Calculated properties

r²SCAN+rVV10 predicts that NH4SnBr3 (ammonium tin tribromide) (P21) has an E above hull of 8 meV per atom, an atomization energy per atom of 3.12 eV per atom, a ρ of 3.66 g/cm³ and an energy of formation including the spin-orbit interaction of -0.665 eV per atom.

r2SCAN meta-GGA predicts that Hf3Ti2Ge3 (P63/mcm) has a shortest Ti–Ti distance of 2.67 Å and a dNN(Hf–Ge) of 2.71 Å.

HSE06 hybrid DFT gives InMoO4 (Cmmm) a calculated Eg (direct) of 2.10 eV.

r²SCAN+U gives Ba2FeInO6 (Fm-3m) an occupation n_5p per In atom of 0.7, a mean energy of the filled indium 5p states measured from the Fermi level of -3.69 eV, an occupation n_2p per O atom of 5.1 and a mean energy of the filled oxygen 2p states measured from the Fermi level of -1.80 eV.

r2SCAN meta-GGA gives Sc6C2ON2 (C2/m) an average volume per atom of 13.1 Å3/atom.

r2SCAN meta-GGA gives RhZn3 (P63/mmc) an unscreened intraband plasma energy of 6.26 eV, a lowest bare plasma energy over all polarisations of 5.67 eV, a lowest plasmon energy ħω_pl of 14.91 eV, a −Re(ε)/Im(ε) at a wavelength of 633 nm of 0.40, an opaque-surface solar absorptance α_sol of 34 % and a T_vis of a 10 nm film of 33 %.

r²SCAN+rVV10 predicts that ReCO4N3H6 (P-1) has a shear modulus μ of 10.5 GPa, an elastic modulus (E) of 26.9 GPa, a Poisson's ratio of 0.28, a ρ of 3.47 g/cm³, a bulk modulus of 18.9 GPa and a universal elastic anisotropy index of 2.2.

r2SCAN meta-GGA predicts that LiCu2BP2O8(OH)2 (P212121) has an average volume per atom of 10.2 Å3/atom. As measured, it has a volume of 10.24 Å³/atom (296 K, diffraction).